{"formula": "InTeI", "sg": "P21/c", "case": "sheet, 1 layer", "xc": "PBE+D3(BJ)", "IP [eV]": 6.02}
{"formula": "monoclinic HfSn2Se6", "sg": "C2/m, monoclinic", "case": "2D sheet, 2 monolayers", "xc": "PBE0@PBE", "electron affinity (EA) [eV]": 5.08}
{"formula": "WMoS4", "sg": "R3m", "case": "neutral S vacancy (site 3 of 4), 24-atom cell", "expt.": "Mo0.5W0.5S2 (R3m): band gap = 2.2 eV (nanostructure, 1 layer, 295 K, scanning tunnelling spectroscopy)", "xc": "HSE06@PBE", "theoretical maximum bandgap in the neighbourhood of the Fermi energy [eV]": 0.941, "theoretical HOMO-LUMO energy gap ΔEHL [eV]": 0.941}
{"formula": "rhombohedral Al2CS", "sg": "R-3m, rhombohedral", "case": "neutral V_S defect, 28-site supercell, all Δμ = 0 relative to the elemental phases", "xc": "DFT-PBE", "remark": "doubtful: it includes the strain energy of another functional's geometry", "formation energy [eV]": 2.09}
{"formula": "YNbO4", "sg": "P2/c", "case": "(001) surface, 10.6 Å film", "xc": "HSE06@PBE", "IP [eV]": 8.42}
{"formula": "trigonal GaAlNAs", "sg": "P3m1, trigonal", "xc": "optB88-vdW", "volume [Å³ per atom]": 17.2}
{"formula": "beta-gallium monoselenide", "sg": "P6_3/mmc, hexagonal", "expt.": "band gap = 2.0 eV", "xc": "r2SCAN+D3(BJ)", "theoretical bandgap [eV]": 1.45}
{"formula": "orthorhombic AlBAs2", "sg": "I2_12_12_1, orthorhombic", "case": "neutral B_As defect (site 1 of 3), periodic cell with 32 atoms", "xc": "DFT (r2SCAN)", "theoretical HOMO-LUMO energy gap ΔEHL [eV]": 0.000}
{"formula": "wurtzite ZnO", "sg": "P63mc", "expt.": "formation enthalpy = -350.5 kJ/mol, or -1.816 eV/atom (hexagonal, 298 K)", "xc": "DFT-PBE", "E_form [eV/atom]": -1.42}
{"formula": "tetragonal hafnium(IV) oxide", "sg": "P4_2/nmc, tetragonal", "case": "Zr_Hf defect, 1 out of 8", "expt.": "HfO2 (phase not stated): band gap = 5.6 eV (approximate, gate dielectric)", "xc": "AM05", "theoretical maximum bandgap in the neighbourhood of the Fermi energy [eV]": 4.397, "theoretical HOMO-LUMO energy gap ΔEHL [eV]": 4.397}
{"formula": "zinc-blende SiGe", "sg": "F-43m", "xc": "DFT (r2SCAN)", "lattice constant a [Å]": 5.545}
{"formula": "CSi3", "sg": "P3m1", "case": "(11-20) surface, 10.1 Å film", "xc": "DFT (LDA)", "work function [eV]": 4.70}
{"formula": "cubic ScAl3N4", "sg": "Pm-3m, cubic", "xc": "DFT-PBE", "volumetric mass density [g cm⁻³]": 4.024, "average nearest-neighbor distance [Å]": 2.109, "lattice constant a [Å]": 4.218, "average distance d_avg from Sc to the 6 nearest atoms [Å]": 2.109, "average distance d_avg from Al to the 6 nearest atoms [Å]": 2.109}
{"formula": "MoSi2-type Hf2Cu", "sg": "I4/mmm", "case": "(110) surface, 4.4 Å film", "xc": "r2SCAN+rVV10", "work function [eV]": 4.23}
{"formula": "orthorhombic FeCoNi (010) surface", "sg": "Imm2, orthorhombic", "case": "8.8 Å thick", "xc": "DFT-PBEsol", "net magnetization [μ_B/atom]": 1.67}
{"formula": "NbSi2C3", "sg": "Cmc21", "xc": "DFT-PBE", "electronic DOS in a window of about ±0.4 eV centered on the Fermi energy [states/eV per atom]": 0.263}
{"formula": "rhombohedral Ti2CN", "sg": "R-3m, rhombohedral", "xc": "DFT-PBE", "theoretical bandgap [eV]": 0.00}
{"formula": "InGa4AlP6", "sg": "P3m1", "case": "Fe substituting for Ga (site 1 of 4), 1 in 12", "xc": "DFT-PBEsol", "remark": "doubtful: the moment doesn't fit the electron count, so bands are partly filled on this k-mesh", "theoretical HOMO-LUMO energy gap ΔEHL [eV]": 0.000}
{"formula": "monoclinic FeNiB2 (010) surface", "sg": "P2_1/m, monoclinic", "case": "6.0 Å thick", "xc": "DFT-PBEsol", "remark": "doubtful", "surface energy per unit area [J m-2]": 3.29}
{"formula": "C40 chromium disilicide (0001) surface", "sg": "P6_222, hexagonal", "case": "4.2 Å thick", "xc": "DFT-PBEsol", "remark": "doubtful: it includes the strain energy of another functional's geometry", "surface energy per unit area [J m-2]": 2.37}
{"formula": "trigonal TiPdGe", "sg": "P31m, trigonal", "xc": "DFT-PBEsol", "lattice constant a [Å]": 6.553, "unit-cell parameter c [Å]": 3.688}
{"formula": "LaYAl2O6", "sg": "P4/mmm", "xc": "SevenNet-0+D3(BJ) (machine-learned potential)", "volume [Å³ per atom]": 10.5}
{"formula": "hexagonal indium(II) sulfide", "sg": "P6_3/mmc, hexagonal", "expt.": "InS (Pnnm): density = 5.18 g/cm³", "xc": "r2SCAN+D3(BJ)", "lattice constant a [Å]": 3.872, "unit-cell parameter c [Å]": 16.32, "volumetric mass density [g cm⁻³]": 4.604, "average nearest-neighbor distance [Å]": 2.520, "mean spacing of neighbouring layers [Å]": 8.162}
{"formula": "trigonal GeSi2C2Sn", "sg": "P3m1, trigonal", "xc": "DFT (LDA)", "E_form [eV/atom]": 0.40}